DFT results

CaReSbBi (No. 139) by GGA-PBEsol -> calculated band gap 0.00 eV
In4Ga2P3Sb3 (P3m1), on the lattice of In4Al2P3Sb3 by GGA-PBE -> calculated band gap 0.00 eV
BaMg2Bi2 (P-3m1), +3% biaxial strain in the (0001) plane by GW (G0W0@PBE) -> calculated band gap 0.70 eV
CdBr2, sheet, on the lattice of CdCl2 by HSE06@PBE -> calculated band gap 4.34 eV
SnSi4Ge5 (Cm), -3% uniaxial strain along [001] by LAK -> calculated band gap 0.71 eV
Al₂AsPO₈ (No. 82), +2.4% biaxial strain parallel to (001) by HSE06@PBE -> calculated band gap 6.60 eV
Li₆TeO₆ (lithium orthotellurate) (No. 148), +1.2% biaxial strain parallel to (0001) by HSE06@PBE -> calculated band gap 4.85 eV
HgAsNI2 (Amm2), at 1.5 GPa by rev-vdW-DF2 -> calculated band gap 0.92 eV
NaBrF (I4/mmm) by r²SCAN -> calculated band gap 1.22 eV
Sc2InGa3N6 (P31m) by GGA-PBEsol -> calculated band gap 1.91 eV
HfV2O7 (Pa-3), +0.8% biaxial strain in the (111) plane by HSE -> calculated band gap 4.04 eV
double perovskite LiSr₂ReO₆ (No. 225) by LDA -> calculated band gap 1.68 eV
Pb₃Ti₂SnO₉ (No. 99) by HSE03 -> calculated band gap 2.64 eV
GaBiO₄ (No. 152), +1.5% biaxial strain parallel to (0001) by PW91 -> calculated band gap 0.99 eV
ordered Hf₀.₅Zr₀.₅O₂ (No. 7), +1% biaxial strain parallel to (010) by r²SCAN -> calculated band gap 4.39 eV
InS (R3m) by r2SCAN+D3(BJ) -> calculated band gap 1.26 eV; vs experiment: InS (Pnnm): band gap = 1.9 eV (single crystal, 300 K, optical measurements)
AlAsO₄ (aluminum arsenate) (No. 82) by vdW-DF-C09 -> calculated band gap 3.99 eV
WZrSe₃Te (No. 156) by HSE -> calculated band gap 0.00 eV
MgTiS₃ (No. 1), strained +2.25% in shear between [100] and [010] by LDA (remark: doubtful: the differences between the cells may be largely numerical noise or rounding) -> calculated band gap 0.18 eV
2H-SiC (P63mc), started as wurtzite by HSE06@PBE -> calculated band gap 3.20 eV; vs experiment: band gap = 3.2 eV (2H)
PbAlAsSe (P4/mmm), on the lattice of SnAlAsSe by GGA-PBEsol -> calculated band gap 0.00 eV
L12 TiRh₃ by GGA-PBEsol -> calculated band gap 0.00 eV; vs experiment: band gap = 0 eV (a metal, no gap)
Co₃Ni₄Cu (No. 156), -2% biaxial strain parallel to (10-10) by GGA-PBEsol -> calculated band gap 0.00 eV
zinc-blende InP (F-43m), +2% biaxial strain in the (001) plane, other dimensions held by HSE06@PBE -> calculated band gap 0.76 eV; vs experiment: unstrained InP (zincblende, F-43m): band gap = 1.42 eV (0 K)